Formula & Symmetry & Case & Method & Remark & Result & experiment \\
\hline
calcium iodide & R-3m & - & PET-MAD-S 1.6+D3(BJ) (machine-learned potential) & - & lattice thermal conductivity at room temperature, averaged over x, y and z 2.206 W/(m·K); basal-plane (⊥ c) lattice thermal conductivity at room temperature 2.944 W/(m·K); lattice thermal conductivity parallel to c (300 K) 0.732 W/(m·K); orientation-averaged phonon thermal conductivity at room temperature for isotopically pure material 2.214 W/(m·K) & - \\
ordered GaSb0.125P0.875 & F-43m & - & PBEsol & doubtful & lattice thermal conductivity at room temperature, averaged over x, y and z 31.83 W/(m·K); orientation-averaged phonon thermal conductivity at room temperature for isotopically pure material 33.22 W/(m·K) & - \\
ordered Mg0.5Zn0.5O & C2/m & under an applied pressure of 5 GPa & PET-MAD-S 1.6 (machine-learned potential) & - & lattice thermal conductivity at room temperature, averaged over x, y and z 11.18 W/(m·K); orientation-averaged phonon thermal conductivity at room temperature for isotopically pure material 11.42 W/(m·K) & - \\
magnesium sulfate & Cmcm & - & PET-MAD-S 1.6 (machine-learned potential) & - & lattice thermal conductivity at room temperature, averaged over x, y and z 5.467 W/(m·K); orientation-averaged phonon thermal conductivity at room temperature for isotopically pure material 5.509 W/(m·K) & - \\
silicon carbide & Imm2 & +1.6% equibiaxial strain in (100) & PET-OMat-S (machine-learned potential) & - & lattice thermal conductivity at room temperature, averaged over x, y and z 192.2 W/(m·K); orientation-averaged phonon thermal conductivity at room temperature for isotopically pure material 207.8 W/(m·K) & SiC (4H, P63mc): thermal conductivity = 4.9 W/(cm K) (very high purity, lightly n-type) \\
mercury telluride & F-43m & - & r²SCAN & doubtful: the differences between the cells may be largely numerical noise or rounding & lattice thermal conductivity at room temperature, averaged over x, y and z 1.409 W/(m·K); orientation-averaged phonon thermal conductivity at room temperature for isotopically pure material 1.412 W/(m·K) & thermal conductivity = 2 W/(m K) (sphalerite, 300 K) \\
Rb4ZnSb2 & R-3m & - & r²SCAN & - & lattice thermal conductivity at room temperature, averaged over x, y and z 0.697 W/(m·K); basal-plane (⊥ c) lattice thermal conductivity at room temperature 0.762 W/(m·K); lattice thermal conductivity parallel to c (300 K) 0.568 W/(m·K); orientation-averaged phonon thermal conductivity at room temperature for isotopically pure material 0.699 W/(m·K) & - \\
calcium peroxide & Immm & - & PET-MAD-S 1.6 (machine-learned potential) & - & lattice thermal conductivity at room temperature, averaged over x, y and z 12.03 W/(m·K); orientation-averaged phonon thermal conductivity at room temperature for isotopically pure material 12.15 W/(m·K) & - \\
wurtzite cadmium sulphide & P63mc & - & r²SCAN & - & lattice thermal conductivity at room temperature, averaged over x, y and z 14.75 W/(m·K); basal-plane (⊥ c) lattice thermal conductivity at room temperature 14.61 W/(m·K); lattice thermal conductivity parallel to c (300 K) 15.03 W/(m·K); orientation-averaged phonon thermal conductivity at room temperature for isotopically pure material 15.54 W/(m·K) & thermal conductivity = 0.2 W/(cm K) (300 K), thermal conductivity = 14 W/(m K) (greenockite, in the basal plane), thermal conductivity = 20 W/(m K) (along c, 300 K) \\
ordered Ga0.2Al0.8N & Imm2 & uniaxial strain ε = +1% along [100] & PET-OMAD-S (machine-learned potential) & - & lattice thermal conductivity at room temperature, averaged over x, y and z 96.35 W/(m·K); orientation-averaged phonon thermal conductivity at room temperature for isotopically pure material 99.45 W/(m·K) & - \\
BeZnTe2 & P-4m2 & uniaxial strain ε = +1.6% along [110] & PET-OMat-S (machine-learned potential) & - & lattice thermal conductivity at room temperature, averaged over x, y and z 16.66 W/(m·K); basal-plane (⊥ c) lattice thermal conductivity at room temperature 17.74 W/(m·K); lattice thermal conductivity parallel to c (300 K) 14.51 W/(m·K); orientation-averaged phonon thermal conductivity at room temperature for isotopically pure material 18.04 W/(m·K) & - \\
Cu2SiS3 & Cmc21 & - & PET-OMat-S (machine-learned potential) & - & lattice thermal conductivity at room temperature, averaged over x, y and z 3.014 W/(m·K); orientation-averaged phonon thermal conductivity at room temperature for isotopically pure material 3.026 W/(m·K) & thermal conductivity = 2.3 W/(m K) (high-temperature form, 300 K) \\
BiGaO3 & R3c & - & PET-MAD-S 1.6 (machine-learned potential) & - & lattice thermal conductivity at room temperature, averaged over x, y and z 4.143 W/(m·K); basal-plane (⊥ c) lattice thermal conductivity at room temperature 4.044 W/(m·K); lattice thermal conductivity parallel to c (300 K) 4.341 W/(m·K); orientation-averaged phonon thermal conductivity at room temperature for isotopically pure material 4.146 W/(m·K) & - \\
zircon-type yttrium orthovanadate & - & - & PET-OMat-S (machine-learned potential) & - & lattice thermal conductivity at room temperature, averaged over x, y and z 7.014 W/(m·K); basal-plane (⊥ c) lattice thermal conductivity at room temperature 5.860 W/(m·K); lattice thermal conductivity parallel to c (300 K) 9.321 W/(m·K); orientation-averaged phonon thermal conductivity at room temperature for isotopically pure material 7.025 W/(m·K) & thermal conductivity = 8.9 W/(m K) (in the basal plane, 295 K, quasi-one-dimensional flash method), thermal conductivity = 12.1 W/(m K) (along c, 295 K, quasi-one-dimensional flash method) \\
Na3YO3 & Pm-3m & - & r²SCAN & - & lattice thermal conductivity at room temperature, averaged over x, y and z 13.83 W/(m·K); orientation-averaged phonon thermal conductivity at room temperature for isotopically pure material 13.84 W/(m·K) & - \\
Ga3PSb2 & Imm2 & - & PET-OMat-S (machine-learned potential) & - & lattice thermal conductivity at room temperature, averaged over x, y and z 15.63 W/(m·K); orientation-averaged phonon thermal conductivity at room temperature for isotopically pure material 16.01 W/(m·K) & - \\